Calculated properties

A (100)-oriented surface of MgNbO6Ta in P-42_1m, tetragonal (9.5 Å film) was studied in DFT (r2SCAN), where its calculated band gap equals 3.30 eV.
wurtzite BeO in P63mc was studied in HSE06@PBE, where its calculated band gap equals 9.29 eV. Experiment gives it a band gap of 10.5 eV.
Within optB88-vdW, C3Ta2Ti in C2/m, monoclinic is found to have a calculated band gap of 0.00 eV.
Within HSE06@PBE, an ultrathin sheet of GeSe8Sn3 in P2/m, monoclinic (1 layer) is found to have a calculated band gap of 1.10 eV.
Within hybrid DFT (HSE06), the (110) surface of YScN2 in P4/mmm (7.1 Å film) is found to have a calculated band gap of 1.16 eV.
ScInGa2O6 in R3 was studied in DFT-PBE, where its calculated band gap equals 2.87 eV.
A (110)-oriented surface of AuIrNi2 in Pmmm, orthorhombic (4.3 Å film) was studied in DFT-PBEsol, where its calculated band gap equals 0.00 eV.
Within HSE03, the (001) surface of TiO2(B) in C2/m (12.7 Å film) is found to have a calculated band gap of 3.76 eV. In the lab, TiO2 (TiO2 (B), C2/m) shows a band gap of 3.0 eV (n-type).
Within rVV10, a (110)-oriented surface of CsCl-type RhSc (13.5 Å film) is found to have a calculated band gap of 0.00 eV. Experiment gives bulk RhSc (CsCl type, Pm-3m) a band gap of 0 eV (a metal, no gap).
Within PBE0@PBE, a (10-10)-oriented surface of AlGa5N6 in P31m, trigonal (4.8 Å film) is found to have a calculated band gap of 3.25 eV.
Within PBE0@PBE, CdZnSnGeO6 in R3 is found to have a calculated band gap of 3.59 eV.
An ultrathin sheet of Br2InP2Ta was studied in DFT-PBEsol, where its calculated band gap equals 0.39 eV.
Within DFT (LDA), AlInN6Sc4 in Cmmm, orthorhombic is found to have a calculated band gap of 0.21 eV.
Within HSE06@PBE, a (10-10)-oriented surface of wurtzite AlP in P6_3mc, hexagonal (6.6 Å film) is found to have a calculated band gap of 2.59 eV. Experiment gives bulk AlP (phase not stated) a band gap of 2.5 eV (rounded value).
Within DFT (r2SCAN), a slab cut parallel to the (110) plane of AlAs (about 12 Å thick, with N for the outermost As) is found to have a calculated band gap of 0.25 eV.
A (001)-oriented surface of B1 FRb (11.5 Å film) was studied in HSE06@PBE, where its calculated band gap equals 6.79 eV. In experiments on bulk FRb (NaCl structure, Fm-3m), the band gap is 10.35 eV.
The (10-10) surface of 6H-ZnS in P63mc (10.8 Å film) was studied in HSE06@PBE, where its calculated band gap equals 2.24 eV. When bulk ZnS (6H, P63mc) is measured, the band gap is 3.84 eV.
A (100)-oriented surface of Al4CuPt in I422, tetragonal (6.1 Å film) was studied in WC, where its calculated band gap equals 0.00 eV.
Within revPBE, As3Ga2In2N in Pm, monoclinic is found to have a calculated band gap of 0.00 eV.
A (110)-oriented surface of B1 ClLi (14.3 Å film) was studied in HSE06@PBE, where its calculated band gap equals 6.40 eV. When bulk ClLi (NaCl structure, Fm-3m) is measured, the band gap is 9.4 eV.
A (11-20)-oriented surface of La2LuO6Y in P3m1, trigonal (3.8 Å film) was studied in DFT-PBEsol, where its calculated band gap equals 2.91 eV.
A (11-20)-oriented surface of HgMgS2 in R3m, rhombohedral (8.3 Å film) was studied in HSE06@PBE, where its calculated band gap equals 2.58 eV.
Al4MgO8Zn in F-43m, cubic was studied in HSE06@PBE, where its calculated band gap equals 6.38 eV.
SrZrO3 in Pnma was studied in hybrid DFT (HSE06), where its calculated band gap equals 5.16 eV.
Within HSE06@PBE, an ultrathin sheet of O2Sn in P6_3mc, hexagonal (1 layer) is found to have a calculated band gap of 4.42 eV. In experiments on O2Sn (P42/mnm), the band gap is 3.5 eV (n-type electrode).
Within hybrid DFT (HSE06), ilmenite-type NaNbO3 in R-3 is found to have a calculated band gap of 5.70 eV. As measured, NaNbO3 (Pbcm) has a band gap of 3.28 eV (approximate).
Within hybrid DFT (HSE06), MgO3Zn2 in Imm2, orthorhombic is found to have a calculated band gap of 3.10 eV. Measurements on MgO3Zn2 (alloy, P63mc) find a band gap of 3.99 eV (film, optical transmission).
AlBPSb in I2_12_12_1, orthorhombic was studied in DFT-PBEsol, where its calculated band gap equals 0.17 eV.
Within PBE+D3(BJ), Au3Mg2 in P-3m1, trigonal is found to have a calculated band gap of 0.00 eV.
Within DFT (r2SCAN), a (010)-oriented surface of AsBCa in C2/m, monoclinic (7.1 Å film) is found to have a calculated band gap of 0.00 eV.
A (11-20)-oriented surface of Al3As4B in R3m, rhombohedral (3.8 Å film) was studied in hybrid DFT (HSE06), where its calculated band gap equals 2.24 eV.
A (11-20)-oriented surface of AgAlCo in P3m1, trigonal (7.0 Å film) was studied in DFT-PBE, where its calculated band gap equals 0.00 eV.